DFT results

Ru<sub>3</sub>Al<sub>2</sub>Ti in #123; MACE-MPA-0 (machine-learned potential); K<sub>0</sub>: 204 GPa
TiCu2Al in Fm-3m; PBEsol; K<sub>0</sub>: 148 GPa
TaZr<sub>2</sub>C<sub>2</sub>N in #164; PBEsol; K<sub>0</sub>: 281 GPa
CaF2-type Ga<sub>2</sub>Au, fixed PtGa<sub>2</sub> cell; WC; K<sub>0</sub>: 124 GPa
B1 strontium monotelluride, P = 1 GPa; PBEsol; K<sub>0</sub>: 40 GPa [experiment: SrTe (Fm-3m) at ambient pressure: bulk modulus 39.5 GPa (powder)]
ordered InP<sub>0.75</sub>As<sub>0.25</sub> in #215; PBEsol; K<sub>0</sub>: 64 GPa
A15 IrV<sub>3</sub> in #223; PBEsol; K<sub>0</sub>: 261 GPa
GaBP<sub>2</sub> in #156; SevenNet-l3i5 (machine-learned potential); K<sub>0</sub>: 95 GPa
ordered Cd<sub>0.5</sub>Zn<sub>0.5</sub>Se in #115; PET-OMAD-S (machine-learned potential); K<sub>0</sub>: 56 GPa
Pd in Fm-3m; PBEsol; K<sub>0</sub>: 205 GPa [experiment: bulk modulus 180.8 GPa (fcc)]
fergusonite yttrium orthoniobate; PET-OMAD-S (machine-learned potential); K<sub>0</sub>: 150 GPa
zinc-blende CdSe in F-43m, +1% biaxial strain in the (001) plane; PBEsol; K<sub>0</sub>: 50 GPa [experiment: unstrained CdSe (P63mc): bulk modulus 55 GPa]